DFT results

formula	space group	method	average volume per atom [Å³/atom]	expt.
Pd	Fm-3m	LAK	16.3	volume = 14.71 Å³/atom (diffraction)